crystal & space group & case & method & remark & result & observed \\
\hline
wurtzite GaAs & P63mc & at 1 GPa & DFT-PBE & - & volume 23.6 Å³ per atom & GaAs (F-43m) at ambient pressure: volume = 22.59 Å³/atom (diffraction) \\
Sr$_2$ZrRuO$_6$ & P4/mmm, No. 123 & relaxed from P4mm & DFT-PBE & - & density of states at the Fermi level 0.264 states/eV per atom; spin polarisation near the Fermi level -80.79 %; largest spin moment on one atom 1.097 μB; energy relative to the P4/mmm structure 0.00 meV/atom & - \\
ordered Sn$_{0.125}$Ge$_{0.125}$Si$_{0.75}$ & P-42m, No. 111 & - & DFT-PBEsol & - & volume 21.9 Å³ per atom & - \\
GaSb & - & 2D form, lattice fixed to that of AlSb & DFT (r2SCAN) & - & work function 4.43 eV & - \\
TaTe$_2$ & - & 2D form, +3% in-plane biaxial strain & CHGNet 0.3.0 (machine-learned potential) & - & lowest optical phonon at the zone centre (negative if imaginary) 62.57 cm⁻¹ & - \\
ordered Rb$_{0.75}$Cs$_{0.25}$Cl$_{0.75}$I$_{0.25}$ & Pm-3m, No. 221 & uniaxially strained by +2% along [110], zero transverse strain & DFT (LDA) & - & hole mass (harmonic mean over directions) 1.091 m_e; energy relative to the unstrained cell 1.382 meV/atom; uniaxial stress, positive in tension 0.584 GPa & - \\
GaAl$_2$N$_2$As & P3m1, No. 156 & - & DFT-PBE & - & lowest optical phonon at the zone centre (negative if imaginary) 83.49 cm⁻¹ & - \\
Ga3P2As & P3m1 & +3% shear strain between [11-20] and [0001] & HSE06@PBE & - & calculated smallest direct gap 2.045 eV & - \\
CsGeBrCl$_2$ & P4/mmm, No. 123 & - & DFT-PBEsol & - & calculated band gap 0.31 eV & - \\
PbSiO3 & Pm-3m & -1.6% biaxial strain in the (111) plane & DFT-PBE & doubtful & static dielectric constant 69.3 & - \\
ordered In$_{0.2}$Ga$_{0.8}$N & R3m, No. 160 & biaxial ε$_∥$ = +3%, (0001) plane & GFN1-xTB (tight binding) & - & energy relative to the unstrained cell 13.74 meV/atom; mean in-plane stress, positive in tension 5.105 GPa & - \\
ordered Ge$_{1.5}$Si$_{1.5}$N$_4$ & Cc, No. 9 & biaxial ε$_∥$ = +1%, (010) plane & DFT-PBE & - & volume 11.9 Å³ per atom & - \\